Computed values

* L10 AuPd (P4/mmm): MS2 (remark: doubtful) density of electronic states g(E) within roughly 0.2 eV on either side of the Fermi level 0.682 states/eV per atom, Fermi-surface average of vF 5.119 10⁵ m/s
* CoIr2NiSi4 (Pm), biaxially strained by -1.5% in the (001) plane, cell otherwise fixed: PBEsol density of electronic states g(E) within roughly 0.2 eV on either side of the Fermi level 0.297 states/eV per atom
* In2GaAlSe6 (Cm): PBE computed lowest direct bandgap 0.705 eV
* Ta3WSi2 (C2): AM05 atomic volume 15.4 Å3/atom
* GeBi2SeTe3 (Imm2): PET-OMat-S (machine-learned potential) lowest zone-centre optic mode frequency (negative when imaginary) -67.55 1/cm
* Mg3SSeTe (P3m1), P = 2 GPa: PBE relative volume variation -4.183 %
* K5LiF6 (P-3m1): r²SCAN average electron effective mass 0.57 m₀
* PdSn4 (Ccce), -1% uniaxial strain along [001]: SevenNet-l3i5 (machine-learned potential) atomic volume 24.8 Å3/atom; vs experiment: unstrained PdSn4 (Ccce): volume 23.55 Å³/atom (diffraction)
* Mg2Cd2S3Se (P3m1): SevenNet-l3i5 (machine-learned potential) elastic stiffness constant C44 14.10 GPa
* Sn3GeSi (R3m): vdW-DF-cx enthalpy of formation 0.08 eV/atom
* Sc2TiBiO6 (R3): PBE (remark: doubtful: it includes the strain energy of another functional's geometry) enthalpy of formation -2.79 eV/atom
* Al4SbAs3 (P-43m), uniaxial strain ε = +3% along [001]: GFN1-xTB (tight binding) ΔE vs. the undeformed cell 2.958 meV per atom, uniaxial stress (tension positive) 1.496 GPa
* TaSTe (P-6m2): PBE+D3(BJ) atomic volume 21.5 Å3/atom
* NiCoO2 (R-3m), lattice fixed to that of PtCoO2: r²SCAN magnetization M 0.97 μB per atom
* Zr3Nb2C5 (I4/mmm), P = 10 GPa: PBE atomic volume 11.8 Å3/atom
* rocksalt ZrC: PBEsol atomic volume 12.7 Å3/atom; vs experiment: volume 12.98 Å³/atom (298 K, diffraction)